- Ni5IrGa6 (space group C2/m): r2SCAN calculated band gap with spin-orbit coupling 0.00 eV
- CaIrPdGa2 (space group #129): r2SCAN calculated band gap with spin-orbit coupling 0.00 eV
- lanthanum tungsten nitride (LaWN3) (space group #38): HSE06 calculated band gap with spin-orbit coupling 0.00 eV [experimental value: LaWN3 (R3c): band gap = 1.2 eV (powder)]
- Ba2Ir4Sn3Sb (space group #115): r2SCAN calculated band gap with spin-orbit coupling 0.00 eV
- Sc3AuGa3 (space group Imm2): r2SCAN calculated band gap with spin-orbit coupling 0.00 eV
- Au4InBi2Sb (space group #139): HSE06 calculated band gap with spin-orbit coupling 0.00 eV
- BiCoSe2 (space group #166): HSE06 calculated band gap with spin-orbit coupling 0.00 eV
- CaGeBi (space group #63): r2SCAN+rVV10 calculated band gap with spin-orbit coupling 0.00 eV
- Sc2InSn3 (space group #141): r2SCAN calculated band gap with spin-orbit coupling 0.00 eV
- Cr4RuIr (space group #216): r2SCAN calculated band gap with spin-orbit coupling 0.00 eV
- Mo2Ni5Ir2 (space group P-1): r2SCAN calculated band gap with spin-orbit coupling 0.00 eV
- MgTiPtGa (space group #216): r2SCAN calculated band gap with spin-orbit coupling 0.00 eV
- RbAg2ReCl8 (space group #2): r2SCAN+rVV10 calculated band gap with spin-orbit coupling 0.00 eV
- Hf4CoC2 (space group #63): r2SCAN calculated band gap with spin-orbit coupling 0.00 eV
- Ba3La3MgTe8 (space group #166): r2SCAN+rVV10 calculated band gap with spin-orbit coupling 0.00 eV
- CoSbTe (space group #31): HSE06 calculated band gap with spin-orbit coupling 0.00 eV